Simulation summary

Within r2SCAN, CaBi2O5(001) surface (Pbca) is found to have a surface energy of 0.72 J/m². Within r2SCAN, Mn2CoBe3 (P63/mmc) is found to have a net magnetic moment of 0.00 μB per atom. Within r2SCAN, NaLi2Sc4W5Co2 (P4/mmm) (remark: the magnetic order is undecided) is found to have a largest atomic moment of 1.25 μB, a magnetisation of 0.02 T and a size of the spin polarisation at Fermi level of 0.00 %. ZnSnP2 (R-3m) was studied in r²SCAN+rVV10, where its density equals 4.48 g/cm³, its energy above competing phases equals 133 meV/atom, its cohesive energy equals 3.19 eV/atom and its states at Fermi level equals 0.31 per eV per atom. Experiment gives ZnSnP2 (chalcopyrite, I-42d) a density of 4.52 g/cm³ (298 K, X-ray). Cr2B9P13 (R3m) was studied in HSE06, where its volume equals 12.2 Å³ per atom. NbVO5 (Pnma) was studied in HSE06, where its calculated band gap equals 3.78 eV. Within r2SCAN, Sc6V26C27 (Pm-3m) is found to have a shear modulus of 167 GPa and a Young's modulus of 407 GPa. Within r²SCAN+U, MnTa2(P2O7)3 (P21/c) is found to have a density of 3.82 g/cm³ and an energy above competing phases of -21 meV/atom. GeSi4Cl2 (P-3m1) was studied in r²SCAN+D4, where its bulk modulus equals 36 GPa. ZnB4O7 (Cmcm) (gap: G0W0, wavelength: 193, thickness: 500) was studied in r²SCAN with independent particles and G0W0's gap, where absorption reaches 1 per μm (remark: by direct transitions alone, 0.75 eV above the indirect gap), where its photon energy at which absorption reaches 1 per μm equals 9.65 eV. Within HSE06 with spin-orbit coupling, 2H-LiTaS2 is found to have a calculated band gap of 1.24 eV. CsNb5W4Si18N36 (P-6) was studied in r2SCAN, where its bulk modulus equals 73 GPa. SiC (P21/c) was studied in r2SCAN, where its volume equals 10.6 Å³ per atom. Experimentally, SiC (R3m) has a volume of 10.33 Å³/atom (diffraction). Within r2SCAN, KReO3 (Cmmm) is found to have a volume of 12.7 Å³ per atom. Within r²SCAN+U, BaCu2O4 (I41/a) is found to have a formation energy of -1.38 eV per atom. Within r2SCAN, MS2-LiB is found to have a volume of 11.4 Å³ per atom.